Simulation summary

rock-salt rubidium iodide (space group Fm3̄m, cubic)
functional: rSCAN
bulk modulus: 11 GPa
experiment: bulk modulus = 11.1 GPa

GeSi₂ (space group P3m1, trigonal)
functional: MS2
theoretical band gap E_g: 0.95 eV

Rb4BrCl3 (space group Pm-3m)
functional: PBEsol
V/N: 36.4 Å^3/atom

MoVC₂ (space group R3m, rhombohedral)
functional: r2SCAN
in-plane ρ_0 × λ (⊥ c): 8.771 10⁻¹⁶ Ω m²
ρλ along the c-axis: 9.175 10⁻¹⁶ Ω m²

Ta2TiCN2 (space group P-6m2)
functional: PBEsol
second-order elastic constant C33: 811.0 GPa
second-order elastic constant C44: 135.4 GPa
direction-averaged ω_p: 4.495 eV
in-plane Drude plasma frequency: 4.917 eV
Drude plasma energy ħω_p along the c axis: 3.500 eV
mean ρ_0 × λ over crystal directions: 8.829 10⁻¹⁶ Ω m²

ZnSnP2 (space group I-42d), on the lattice of ZnSnAs2
functional: PBE
modulus of rigidity (Hill average): 33.09 GPa
VRH-averaged elastic modulus E: 75.52 GPa
second-order elastic constant C11: 67.82 GPa
second-order elastic constant C12: 18.35 GPa
second-order elastic constant C13: 18.32 GPa
second-order elastic constant C33: 70.27 GPa

Mo₂CGe (space group P6̄m2, hexagonal)
functional: r2SCAN
density of states N(E) averaged over approximately E_F ± 0.2 eV: 0.370 states/eV per atom
average v_F: 4.629 10⁵ m/s
modulus of rigidity (Hill average): 151.3 GPa
VRH-averaged elastic modulus E: 379.2 GPa
second-order elastic constant C11: 401.2 GPa
second-order elastic constant C12: 160.2 GPa

matlockite-type CaFCl, +3% equibiaxial strain in (001), other strain components zero
functional: r2SCAN
conduction-band effective mass: 0.70 m0

YScN₂ (space group P3m1, trigonal)
functional: PBEsol
second-order elastic constant C13: 96.89 GPa
second-order elastic constant C33: 201.8 GPa
second-order elastic constant C44: 104.9 GPa
Poisson's ratio (Hill): 0.339
longitudinal sound velocity v_l (polycrystalline): 6.865 km s⁻¹
polycrystalline shear wave velocity: 3.386 km s⁻¹

hexagonal close-packed potassium
functional: r2SCAN
remark: doubtful: it includes the strain energy of another functional's geometry
energy relative to the body-centred cubic (bcc) structure: 2.86 meV/atom

blue gold (AuIn₂)
functional: PET-OMAD-S (machine-learned potential)
V/N: 23.3 Å^3/atom
experiment: volume = 22.91 Å³/atom (diffraction)

tetragonal NiZn
functional: PET-OMAD-S (machine-learned potential)
modulus of rigidity (Hill average): 74.57 GPa
VRH-averaged elastic modulus E: 193.8 GPa
second-order elastic constant C11: 252.7 GPa
second-order elastic constant C12: 95.47 GPa
second-order elastic constant C13: 137.9 GPa
second-order elastic constant C33: 199.4 GPa